## Sn2SrCaZr4O12 [I4/mmm]
MACE-MPA-0 (machine-learned potential) results
mean atomic volume: 14.9 Å^3/atom

## hexagonal ScMn6Sn6 [P6/mmm]
PET-OMat-S (machine-learned potential) results
ΔEf: -0.14 eV per atom

## YScIn2N4 [Fmmm]
vdW-DF results
harmonic mean of the directional hole effective masses: 0.518 m_e

## Bi2SeTe2, 2D sheet
DFT-HSE06 results
theoretical direct gap Eg,dir: 1.704 eV

## monoclinic SnSi11 [Cm]
PET-OMAD-S (machine-learned potential) results
remark: without LO-TO splitting
top zone-centre optical mode: 495 1/cm

## trigonal ordered CuGa0.5Al0.5O2 [P-3m1]
DFT-PBEsol results
GH: 70.33 GPa
modulus of elasticity (Hill average): 185.9 GPa
c11: 266.9 GPa
c12: 83.56 GPa
c13: 102.6 GPa

## monoclinic GeCSe4 [Cc]
PW91 results
electron band mass: 1.25 m_e

## fcc Co
DFT-PBE results
mean atomic volume: 11.0 Å^3/atom
observed: volume 11.13 Å³/atom (291 K, diffraction)

## monoclinic ordered Zr0.5Ti0.5SSe [Pm], (100) in-plane biaxial strain of +1.2%
PBE+D3(BJ) results
distance from selenium to the furthest atom in its first coordination sphere: 2.686 Å
relative change in the (100) interplanar spacing: -0.602 %

## orthorhombic Pb3ZrTi2O9 [Cmmm]
LAK results
remark: doubtful: it includes the strain energy of another functional's geometry
ΔEf: -2.69 eV per atom

## δ2-MoN, (0001) in-plane biaxial strain of -1%
DFT-r2SCAN results
electronic DOS in a window of about ±0.2 eV centered on the Fermi energy: 0.439 states/eV per atom
Fermi-surface average of vF: 7.389 10⁵ m/s

## LaIn3Si2 [P6/mmm]
PET-OMAD-S (machine-learned potential) results
remark: without LO-TO splitting
top zone-centre optical mode: 266 1/cm

## trigonal Pb6SeS2Te3 [P31m]
DFT-PBEsol results
theoretical density: 6.460 g/cm³
average nearest-neighbor distance: 2.916 Å
lattice parameter along the a axis: 9.056 Å
c-axis lattice parameter: 6.403 Å
average distance from the Pb site to its 4 nearest neighbors: 3.014 Å

## monoclinic ordered Mg0.4Cd0.6Se0.2Te0.8 [Cm], lattice parameters set to Mg2Zn3SeTe4 values
mBJ results
harmonic mean of the directional hole effective masses: 0.433 m_e

## rhombohedral ordered Cd0.6Hg0.4S0.6Se0.4 [R3m], (0001) in-plane biaxial strain of -1%
DFT-r2SCAN results
lowest zone-centre optic mode frequency (negative when imaginary): 15.60 1/cm

## monoclinic ordered WS1.2Se0.8 [Cm], (001) in-plane biaxial strain of -0.8%
PBE+D3(BJ) results
mean atomic volume: 18.2 Å^3/atom

## rhombohedral BiAs3Se2Te4 [R3m]
PBE+D3(BJ) results
theoretical density: 6.849 g/cm³
average nearest-neighbor distance: 2.855 Å
lattice parameter along the a axis: 4.049 Å
c-axis lattice parameter: 56.47 Å
average distance from the As site to its 6 nearest neighbors: 2.859 Å

## CsInO2 [P63/mmc], at 8 GPa
DFT-PBE results
harmonic mean of the directional hole effective masses: 0.886 m_e

## orthorhombic ScPtZn [Cmcm]
PET-OMat-S (machine-learned potential) results
mean atomic volume: 17.5 Å^3/atom

## alpha2-Ti3Ga
DFT-r2SCAN results
ΔEf: -0.36 eV per atom

## trigonal AlBN2 [P3m1], 16 GPa
AM05 results
mean atomic volume: 7.7 Å^3/atom

## tetragonal CaTa2O6 [P42/mnm], (100) in-plane biaxial strain of +2.4%
DFT-PBE results
theoretical direct gap Eg,dir: 2.542 eV

## cubic TaRu3 [Pm-3m], +1.5% uniaxial deformation along [110]
vdW-DF-C09 results
mean atomic volume: 14.5 Å^3/atom

## 1T-SnSSe
DFT (LDA) results
electron band mass: 0.30 m_e